Q: What does PBE+D3(BJ) give for TiS$_2$ (titanium sulfide) [P-3m1]?
A: The stiffness matrix element C13 is 11.74 GPa, the stiffness matrix element C33 is 59.02 GPa, the stiffness matrix element C44 is 20.94 GPa and the VRH Poisson's ratio is 0.192.

Task: estimate the PBEsol result for RhIr3O8 [Cmmm] (+1.12% shear strain between [001] and [010]).
Answer: mean nearest-neighbour distance 1.954 Å, smallest first-neighbour distance of rhodium 1.964 Å and distance from rhodium to the furthest atom in its first coordination sphere 1.989 Å

Q: What does GW (G₀W₀@PBE) give for Ga$_2$AlBN$_4$ [Pm] (-3% biaxial strain in the (001) plane)?
A: The calculated direct gap E$_g$,dir is 3.356 eV.

Q: What does rev-vdW-DF2 give for rhombohedral graphite (C) [R-3m] (started as R-3m (form 2))?
A: The atomic volume is 8.7 Å3/atom.
In experiments on it, the volume is 8.74 Å³/atom (diffraction).

Task: estimate the MACE-MPA-0 (machine-learned potential) result for hexagonal Ag$_2$O [P-3m1].
Answer: atomic volume 14.5 Å3/atom
When Ag2O (Pn-3m) is measured, the volume is 17.98 Å³/atom (diffraction).

Q: What does PET-OMat-S (machine-learned potential) give for InGaO3 [Cm] (-3.6% uniaxial strain along [010])?
A: The atomic volume is 12.5 Å3/atom.
When unstrained InGaO3 (P63/mmc) is measured, the volume is 11.42 Å³/atom (diffraction).

Task: estimate the WC result for the Mn-Co-Sn compound MnCoSn$_2$ [Fm-3m] (remark: not the ground state).
Answer: density of states N(E) averaged over approximately E$_F$ ± 0.2 eV 1.494 states/eV per atom, mean Fermi velocity ⟨v$_F$⟩ 2.170 10⁵ m/s, spin polarization near the Fermi level -54.56 % and maximum local spin moment 2.469 μ_B

Task: estimate the PBE result for In3PSb2 [Fmm2] (remark: doubtful: the cell's symmetry or starting geometry may have kept it from a lower structure).
Answer: atomic volume 26.6 Å3/atom

Q: What does MACE-MPA-0 (machine-learned potential) give for Sr$_2$ZrRuO$_6$ (strontium zirconium ruthenium oxide) [C2/m]?
A: The bulk modulus is 154 GPa.

Task: estimate the PBE+D3(BJ) result for InS (indium sulfide) [P-6m2].
Answer: atomic volume 26.2 Å3/atom
As measured, InS (Pnnm) has a volume of 23.29 Å³/atom (diffraction).

Q: What does PBEsol give for TaW$_3$C$_2$ (tantalum tungsten carbide) [P6$_3$/mmc] (at 8 GPa)?
A: The density of states N(E) averaged over approximately E$_F$ ± 0.4 eV is 0.657 states/eV per atom.

Q: What does HSE06@PBE give for Zn$_2$SSe [P-4m2] (-1.5% biaxial strain in the (110) plane)?
A: The calculated direct gap E$_g$,dir is 2.528 eV.

Q: What does PBE give for GaAlN2 [Pmn21] (+2.4% uniaxial strain along [100])?
A: The distance from aluminum to the furthest atom in its first coordination sphere is 1.930 Å and the mean ε$_{trans}$ is -0.573 %.

Q: What does TPSS give for alpha-Ta?
A: The density of states N(E) averaged over approximately E$_F$ ± 0.2 eV is 1.349 states/eV per atom, the Drude plasma energy ħω_p averaged over directions is 8.931 eV and the bulk resistivity × MFP, directional mean is 4.224 10⁻¹⁶ Ω m².
Experiment gives it a plasma energy of 7.2 eV (295 K, Drude fit).

Q: What does PBEsol give for orthorhombic Mg4SSeTe2 [#39] (remark: doubtful)?
A: The direction-averaged hole mass m$_h$ (harmonic mean) is 0.707 m_0.

Task: estimate the r2SCAN result for hexagonal RbSr2AsBr2 [P-6m2, No. 187].
Answer: atomic volume 35.5 Å3/atom